When NiF3 (space group R-3) is calculated with GGA-PBEsol, the volume is 11 Å3/atom.
We ran PBEsol+D3(BJ) on ordered Mg$_{0.25}$Hg$_{0.75}$S$_{0.5}$Se$_{0.5}$ (space group R3m, rhombohedral) and found that its volume is 26 Å3/atom.
When WAs$_2$ (space group I4/mcm, tetragonal) is calculated with SCAN, the volume is 16 Å3/atom.
We ran r²SCAN on Pt$_5$Rh$_3$ (space group R-3m, rhombohedral) and found that its volume is 15 Å3/atom.
We ran r²SCAN+SOC on Zr$_3$Rh$_2$Pt (space group P4/mmm, tetragonal) and found that its volume is 18 Å3/atom.
We ran GGA-PBEsol on ordered MgS$_{0.2}$Te$_{0.8}$ (space group Imm2, orthorhombic) and found that its volume is 31 Å3/atom.
We ran rVV10 on C$_6$H$_6$S$_6$ (space group P2$_1$/c, monoclinic) (4.5 GPa) and found that its volume is 11 Å3/atom. Measurements on C6H6S6 (P21/c) at ambient pressure find a volume of 13.81 Å³/atom (293 K, diffraction).
We ran rev-vdW-DF2 on Ac$_2$SiI$_2$ (space group P-3m1, trigonal) (+1% biaxial strain parallel to (0001)) and found that its volume is 41 Å3/atom.
When Zr$_3$Pd$_5$ (space group P4/mmm, tetragonal) is calculated with PET-OMat-S (machine-learned potential), the volume is 18 Å3/atom.
When NiCdF$_6$ (space group R-3, rhombohedral) ([0001] axis strained uniaxially by -1%) is calculated with GGA-PBEsol, the volume is 12 Å3/atom.
When Co$_3$Ga (space group Fm-3m, cubic) is calculated with MACE-MPA-0 (machine-learned potential), the volume is 12 Å3/atom.
We ran r²SCAN on ilmenite-type ZnGeO$_3$ (space group R-3, rhombohedral) and found that its volume is 10 Å3/atom.